{"compound": "BiVO4", "space_group": "P-4m2", "system": "5 GPa", "method": "rev-vdW-DF2", "remark": "doubtful", "cell volume per atom [Å³ per atom]": 11, "observed": "BiVO4 (Pbcn) at ambient pressure: volume 13.44 Å³/atom (diffraction)"}
{"compound": "Cs2PbSnI6", "space_group": "P4/m", "system": "biaxially strained by -1% in the (001) plane", "method": "PBEsol", "cell volume per atom [Å³ per atom]": 46}
{"compound": "α-Ti", "system": "[1-100] axis strained uniaxially by +1%", "method": "LDA", "remark": "doubtful", "average band velocity magnitude at EF [10⁵ m/s]": 2.546}
{"compound": "ZrSi2O6", "space_group": "C222", "method": "PBE", "cell volume per atom [Å³ per atom]": 17}